Computed values

trigonal NbTaCN (P31m, #157) by PET-OMAD-S (machine-learned potential) => bulk modulus 286 GPa
Au (Fm-3m) by RPBE => bulk modulus 119 GPa [observed: bulk modulus = 171.7 GPa (cubic, 298 K, adiabatic)]
Ag by revPBE => bulk modulus 82 GPa [observed: bulk modulus = 103 GPa (fcc, polycrystal)]
orthorhombic TaOSe (Cmmm, #65) by MACE-MPA-0 (machine-learned potential) => bulk modulus 134 GPa
MoPtSi (F-43m) by DFT-PBE => bulk modulus 189 GPa
orthorhombic CdGeCS (Pmm2, #25) by DFT-PBEsol => bulk modulus 99 GPa
AlCu2InO4 (P-3m1) by MACE-MPA-0 (machine-learned potential) => bulk modulus 130 GPa
SiGe (P63/mmc) by DFT-PBEsol => bulk modulus 83 GPa
NaLi5Bi2 (P3m1), on the lattice of NaLi5Sb2 by DFT-PBEsol => bulk modulus 31 GPa
monoclinic PbAg3P7 (P21/m, #11) by PET-OMat-S (machine-learned potential) => bulk modulus 42 GPa
rock-salt CaS (Fm-3m) by PET-OMAD-S (machine-learned potential) => bulk modulus 62 GPa [observed: bulk modulus = 64 GPa (high-pressure equation of state)]
trigonal ZnCdMgS3 (P3m1, #156) by DFT-PBE => bulk modulus 58 GPa
trigonal Sn2CGe (P3m1, #156) by MACE-MPA-0 (machine-learned potential) => bulk modulus 65 GPa
tetragonal NiCoRuSi6 (I4mm, #107) by PET-OMat-S (machine-learned potential) => bulk modulus 149 GPa
GaAs by DFT-PBEsol => bulk modulus 69 GPa [observed: bulk modulus = 75 GPa (cubic)]
cubic ordered AlP0.5As0.5 (P213, #198) by PET-OMAD-S (machine-learned potential) => bulk modulus 74 GPa
orthorhombic NbZrSiGe (Pmm2, #25) by PET-OMat-S (machine-learned potential) => bulk modulus 131 GPa
rhombohedral RbO3Cl (R3m, #160) by DFT (LDA) => bulk modulus 28 GPa
trigonal Sn6Cu5Pd (P-3m1, #164) by PET-OMAD-S (machine-learned potential) => bulk modulus 88 GPa
cubic MnKH3 (Pm-3m, #221) by SevenNet-0 (machine-learned potential) => bulk modulus 38 GPa
hcp Al by DFT (LDA) => bulk modulus 81 GPa [observed: Al (fcc, Fm-3m): bulk modulus = 76 GPa (298 K, from elastic constants)]
monoclinic InAl2Sc3N6 (C2/m, #12) by MACE-MPA-0 (machine-learned potential) => bulk modulus 203 GPa
cubic LaB6 (Pm-3m, #221) by r2SCAN+rVV10 => bulk modulus 182 GPa [observed: bulk modulus = 163.2 GPa (single crystal, 300 K, derived from measured elastic constants, sound velocity)]
monoclinic ordered PdNi3Ge3.5Si0.5 (Pm, #6) by SevenNet-0 (machine-learned potential) => bulk modulus 136 GPa